First-principles data

Task: estimate the PET-OMAD-S (machine-learned potential) result for rutile magnesium difluoride (#136).
Answer: lowest optical phonon at the zone centre (negative if imaginary) -38.71 cm⁻¹

Task: estimate the PET-MAD-S 1.6 (machine-learned potential) result for AgSbSn (#107) (remark: without LO-TO splitting).
Answer: highest zone-center phonon 111 cm⁻¹

Q: What does HSE06 give for NbNi (#51)?
A: The lowest optical phonon at the zone centre (negative if imaginary) is -44.16 cm⁻¹.

Q: What does rVV10 give for K2ThBr6 (#162) (+2% uniaxial strain along [11-20]) (remark: without LO-TO splitting)?
A: The highest zone-center phonon is 170 cm⁻¹.

Task: estimate the r2SCAN+D3(BJ) result for MgVI4 (#166) (remark: without LO-TO splitting).
Answer: highest zone-center phonon 284 cm⁻¹

Q: What does PET-MAD-S 1.6 (machine-learned potential) give for PbGe3 (#160)?
A: The lowest optical phonon at the zone centre (negative if imaginary) is 27.57 cm⁻¹.

Q: What does HSE06 give for HgSb2S2Cl2 (#12) (remark: doubtful: it includes the strain energy of another functional's geometry)?
A: The formation energy is -0.4 eV per atom.

Q: What does PBEsol give for HIrS2 (#156)?
A: The volume is 15 Å³ per atom.

Q: What does r²SCAN give for Zr2CuAs4 (P-4m2) (-1.5% biaxial strain in the (001) plane)?
A: The lattice constant a is 3.709 Å, the lattice constant c is 9.325 Å, the density is 7.064 g/cm³, the mean distance to the nearest neighbour is 2.576 Å, the shortest distance from Cu to its first shell of neighbours is 2.391 Å and the longest distance from Cu to its first shell of neighbours is 2.391 Å.

Task: estimate the PBEsol result for MnFeAl3 (#63).
Answer: density 5.129 g/cm³, mean distance to the nearest neighbour 2.457 Å, lattice constant a 4.175 Å, lattice constant b 14.24 Å, lattice constant c 4.178 Å and mean distance from Fe to its 8 nearest neighbours 2.485 Å

Q: What does HSE06 give for MgLuNO (#123)?
A: The computed smallest direct gap is 2.131 eV.

Q: What does r2SCAN+rVV10 give for vanadium(IV) sulfide (#166) (-0.8% biaxial strain in the (0001) plane)?
A: The density of states within about 0.2 eV of the Fermi level is 0.333 states/eV per atom, the mean Fermi velocity is 3.977 10⁵ m/s, the spin polarisation near the Fermi level is -5.83 % and the largest spin moment on one atom is 0.831 μB.

Q: What does PBEsol give for Ca2SbF (Pmmn) (remark: doubtful: two programs disagree under PBEsol)?
A: The static dielectric constant is 16.

Q: What does r²SCAN give for Y2AuPd (#225) (on the lattice of Y2RhPd)?
A: The phonon-limited resistivity at 300 K is 18 μΩ cm.

Q: What does PET-MAD-S 1.6 (machine-learned potential) give for ordered Mg0.5Cd0.5Te0.5S0.5 (#6)?
A: The lowest optical phonon at the zone centre (negative if imaginary) is 27.89 cm⁻¹.

Task: estimate the PBEsol result for ordered Cd0.75Hg0.25SnS (#8) (+2% uniaxial strain along [001]).
Answer: lattice constant a 11.96 Å, lattice constant b 7.893 Å, lattice constant c 7.371 Å, density 6.493 g/cm³, mean distance to the nearest neighbour 2.678 Å and shortest distance from Cd to its first shell of neighbours 2.726 Å

Task: estimate the MACE-MPA-0 (machine-learned potential) result for Mg3Zn2Se5 (R-3m).
Answer: shear modulus (Hill average) 32.96 GPa, Young's modulus (Hill average) 84.69 GPa, elastic constant C11 113.6 GPa, elastic constant C12 45.40 GPa, elastic constant C13 38.42 GPa and elastic constant C33 119.1 GPa

Q: What does HSE06+D3 give for Hf2ZrSSe5 (Cm) (+2% biaxial strain in the (001) plane, other dimensions held)?
A: The mean distance to the nearest neighbour is 2.619 Å, the shortest distance from Hf to its first shell of neighbours is 2.543 Å and the longest distance from Hf to its first shell of neighbours is 2.684 Å.

Q: What does PET-MAD-S 1.6 (machine-learned potential) give for TaGeP (#129) (remark: without LO-TO splitting)?
A: The highest zone-center phonon is 342 cm⁻¹.

Q: What does GW (G0W0 from r2SCAN) give for ordered Mg0.4Cd0.6S (#166)?
A: The computed smallest direct gap is 2.186 eV.

Q: What does r²SCAN give for CsRbAuSb (#11) (on the lattice of CsRbAgSb)?
A: The mean distance to the nearest neighbour is 3.221 Å and the mean distance from the Au site to its 2 nearest neighbours is 2.670 Å.

Task: estimate the PBEsol result for PbGe5SiC (Pmm2).
Answer: bulk modulus 71 GPa

Q: What does MS2 give for Au7Pt (#225)?
A: The density of states within about 0.2 eV of the Fermi level is 0.321 states/eV per atom.

Task: estimate the HSE06+D3 result for Sc2CF2 (R-3m).
Answer: lowest optical phonon at the zone centre (negative if imaginary) 177.0 cm⁻¹

Task: estimate the HSE12s result for Fe8Co3Ni (#12).
Answer: computed band gap 0.0 eV

Task: estimate the HSE06 result for MnTe (Cmc21) (+1.2% biaxial strain in the (100) plane).
Answer: computed band gap 2.8 eV
Measurements on unstrained MnTe (hexagonal, P63/mmc) find an optical gap of 1.35 eV (80 K, optical absorption).

Q: What does LDA give for GeHfO3 (R3m) (remark: doubtful: it includes the strain energy of another functional's geometry)?
A: The formation energy is -2.8 eV per atom.

Task: estimate the LDA result for TiRuGa (#74).
Answer: density of states within about 0.2 eV of the Fermi level 1.128 states/eV per atom

Task: estimate the PET-OMat-S (machine-learned potential) result for wurtzite cadmium(II) telluride (+1.5% shear strain between [11-20] and [1-100]) (remark: without LO-TO splitting).
Answer: highest zone-center phonon 135 cm⁻¹
Experimentally, unstrained CdTe (F-43m) has a highest zone-centre phonon of 141 cm⁻¹ (Raman scattering).

Task: estimate the r²SCAN result for ordered GaP0.5As0.5 (#156) (+0.5% biaxial strain in the (0001) plane).
Answer: lattice constant a 3.936 Å, lattice constant c 6.451 Å, density 4.708 g/cm³, mean distance to the nearest neighbour 2.392 Å, shortest distance from P to its first shell of neighbours 2.372 Å and longest distance from P to its first shell of neighbours 2.396 Å

Task: estimate the r²SCAN result for Pd3Ag3Sn2 (#187).
Answer: phonon-limited resistivity at 300 K 16 μΩ cm

Task: estimate the TPSS result for PtCd3 (#47).
Answer: volume 19 Å³ per atom